Rb3Ag3Sb2 (R-3m, rhombohedral) | r2SCAN+D3(BJ) | volume per atom: 32.8 Å³ per atom
t-LaNbO4, [001] axis strained uniaxially by +1.5% | r2SCAN | volume per atom: 14.3 Å³ per atom; vs measured: unstrained LaNbO4 (C2/c): volume = 13.85 Å³/atom (diffraction)
pseudobrookite MgTi2O5 | HSE06 | theoretical bandgap: 4.54 eV; vs measured: band gap = 3.4 eV (pseudobrookite)
wakefieldite (YVO4), shear strain of +4.5% between the [001] and [100] directions | HSE06 | theoretical minimum direct band gap: 4.572 eV | E_strained − E_unstrained: 4.198 meV/atom | shear stress σs: 2.254 GPa; vs measured: unstrained YVO4 (zircon, I41/amd): band gap = 3.8 eV (single crystal, optical absorption and reflectance)
Mg4MnSe2Te3 (Imm2) | AM05 (remark: not the ground state) | maximum atom-resolved spin moment: 4.625 μ_B
Zn2ZrO4 (C2/m, monoclinic) | SCAN+rVV10 (remark: doubtful: it includes the strain energy of another functional's geometry) | formation energy: -2.53 eV per atom
PtAu2Al (I4/mcm, tetragonal) | PBEsol | volume per atom: 15.7 Å³ per atom
InAl2Se3 (C2/m, monoclinic) | MGGAC | theoretical minimum direct band gap: 2.672 eV
Li2In2TeSe3 (C2, monoclinic) | HSE06 | theoretical minimum direct band gap: 2.383 eV
MgCo2In (Fm-3m, cubic) | r2SCAN | electronic DOS in a window of about ±0.2 eV centered on the Fermi energy: 0.540 states/eV per atom | Fermi velocity averaged over the Fermi surface: 4.335 10⁵ m/s
Sc2O3 (P63/mmc, hexagonal), lattice fixed to that of In2O3 | BLYP (remark: without LO-TO splitting) | highest phonon wavenumber at q = 0 (without LO–TO splitting): 531 1/cm; vs measured: unstrained Sc2O3 (Ia-3): highest zone-centre phonon = 669 cm⁻¹ (powder, Raman)
Ag3CeBi2 (P-3m1, trigonal) | PBEsol | magnetic moment per atom: 0.16 μ_B/atom
Ta2V3Re (R-3m, rhombohedral) | PBEsol | electronic DOS in a window of about ±0.2 eV centered on the Fermi energy: 0.447 states/eV per atom | VRH shear modulus G: 103.5 GPa | polycrystalline Young's modulus (Hill): 272.1 GPa | elastic constant C11: 365.2 GPa | elastic constant C12: 169.8 GPa | elastic constant C13: 184.7 GPa
Pd2InGaSn2 (P-4m2, tetragonal) | AM05 | volume per atom: 20.8 Å³ per atom
InAlN2 (R3m, rhombohedral) | PBEsol | theoretical bandgap: 0.55 eV; vs measured: Al0.5In0.5N (alloy, wurtzite, P63mc): optical gap = 2.56 eV (film, sputtered on sapphire, degenerate n-type 10^20-10^21 cm-3, Burstein-Moss shifted)
In4Sb3Se (Pmm2, orthorhombic) | PBEsol | theoretical bandgap: 0.00 eV
ZrNb3CN3 (Amm2, orthorhombic) | PBEsol | θD from the mean sound velocity: 692.3 K
Hf3TaS6Te2 (C2/m) | optB88-vdW | volume per atom: 24.1 Å³ per atom
Pt3TeS2Se3 (Cm, monoclinic), [010] axis strained uniaxially by -3% | rVV10 | volume per atom: 21.8 Å³ per atom
Mo3S5Te (P31m, trigonal), lattice fixed to that of Hf3S5Te | rVV10 (remark: doubtful: a control may not isolate what it is meant to, or may not be quite as described) | minimum optical phonon frequency ω_min at the Γ point (imaginary modes negative): -195.9 1/cm
Ti3V3C2N4 (P3m1) | r2SCAN | formation energy: -1.33 eV per atom
Li4SrSb2 (R-3m, rhombohedral) | PBEsol (remark: without LO-TO splitting) | highest phonon wavenumber at q = 0 (without LO–TO splitting): 391 1/cm
CaO2 (Cmcm), -1.5% biaxial strain in the (001) plane | PET-OMat-S (machine-learned potential) | volume per atom: 14.2 Å³ per atom
Rb3VO4 (I-42m, tetragonal) | PBEsol | static relative permittivity: 7.2
LiH3O2 (C2/m, monoclinic) | rVV10 | volume per atom: 7.6 Å³ per atom; vs measured: volume = 7.59 Å³/atom (diffraction)
Li2HgPbTe4 (I-42m) | PET-MAD-S 1.6 (machine-learned potential) | VRH shear modulus G: 8.43 GPa | polycrystalline Young's modulus (Hill): 22.83 GPa | elastic constant C11: 33.29 GPa | elastic constant C12: 26.33 GPa | elastic constant C13: 21.74 GPa | elastic constant C33: 30.37 GPa
CaZnPH (R-3m, rhombohedral) | PBEsol (remark: without LO-TO splitting) | highest phonon wavenumber at q = 0 (without LO–TO splitting): 1296 1/cm
AgCd2InS4 (I-42m, tetragonal), at 6 gigapascals | LDA (remark: without LO-TO splitting) | highest phonon wavenumber at q = 0 (without LO–TO splitting): 354 1/cm
Ti3MoCuNi (I4/mmm, tetragonal) | HSE06 | volume per atom: 14.5 Å³ per atom
Ga4PAs2Sb (R3m, rhombohedral), lattice fixed to that of In4PAs2Sb | revTPSS | theoretical bandgap: 0.00 eV
Ba3SSe2 (Immm, orthorhombic) | PBEsol | hole conductivity effective mass (directional harmonic mean): 0.492 m₀ | VRH shear modulus G: 23.76 GPa | polycrystalline Young's modulus (Hill): 59.99 GPa | νH: 0.263 | longitudinal sound velocity vl (polycrystalline): 3.878 km/s
FeAl (Imma), +3% biaxial strain in the (001) plane, other dimensions held | r2SCAN | magnetic moment per atom: 1.15 μ_B/atom